DFT results

According to r²SCAN, CdSnSSe in R$\bar{3}$m, no. 166 has a cell volume per atom of 23.8 Å³/atom.
At the HSE06 level, BeTe in P4$_2$/mnm, no. 136 (remark: doubtful: it includes the strain energy of another functional's geometry) shows an energy difference ΔE with respect to the zincblende phase of 68.18 meV atom⁻¹.
According to HSE06, ordered Ba$_{1.5}$Sr$_{0.5}$CdSb$_2$ in Cm, no. 8 has a computed band gap of 1.12 eV.
At the r²SCAN level, lithium niobite (LiNbO$_2$) (+1% uniaxial deformation along [11$\bar{2}$0]) shows a cell volume per atom of 9.6 Å³/atom. As measured, unstrained LiNbO2 (P63/mmc) has a volume of 9.66 Å³/atom (diffraction).
According to r²SCAN, RuAl$_2$ in I4/mmm, no. 139 (+0.75% uniaxial deformation along [001]) has a lattice parameter along the a axis of 3.116 Å, a lattice parameter c of 8.504 Å, a ρ$_{calc}$ of 6.234 g/cm3, a ⟨d$_{NN}$⟩ of 2.583 Å, a min. Al–1NN distance of 2.583 Å and a longest Al bond length in the first coordination shell of 3.116 Å. In experiments on unstrained RuAl2 (Fddd), the density is 6.206 g/cm³ (X-ray).
According to HSE06, Ag$_2$PbBr$_4$ in C2/m, no. 12 (+1.5% equibiaxial strain in (010)) has a softest optical mode frequency at q = 0 (negative if unstable) of 21.24 cm-1.
According to r²SCAN, Ta$_3$V$_2$W in Cmmm, no. 65 (in the unit cell of Ta$_3$Nb$_2$W) has a softest optical mode frequency at q = 0 (negative if unstable) of 95.88 cm-1.
At the r²SCAN level, NiPt3Cu8 in P-3m1 shows a softest optical mode frequency at q = 0 (negative if unstable) of 83.26 cm-1.
According to PBEsol, Ca3S2Se in P-3m1 has an incompressibility of 58 GPa.
At the r²SCAN level, FeGa$_2$Si in P6$_3$/mmc, no. 194 shows a formation energy per atom of 0.06 eV/atom.
According to PBEsol+D3, antiperovskite Li$_3$SeF has a cell volume per atom of 12.0 Å³/atom.
At the MACE-MPA-0 (machine-learned potential) level, SrNi$_2$Si$_2$N in I4/mmm, no. 139 (under uniaxial strain of +3% in the [100] direction, other dimensions fixed) (remark: without LO-TO splitting) shows a maximum zone-center phonon frequency (no LO-TO splitting) of 687 cm-1.